Crystal; Symmetry; System; experimental value; Method; Volume [Å³/atom]
rhombohedral C1 Hf1 Si1 Ti1; R3m, #160; +3% biaxial strain in the (0001) plane; -; GGA-PBE; 14.9
rhombohedral LaAlO3; -; +0.8% biaxial strain in the (0001) plane; unstrained LaAlO3 (R-3c): volume = 11.05 Å³/atom (diffraction); PET-OMat-S (machine-learned potential); 11.3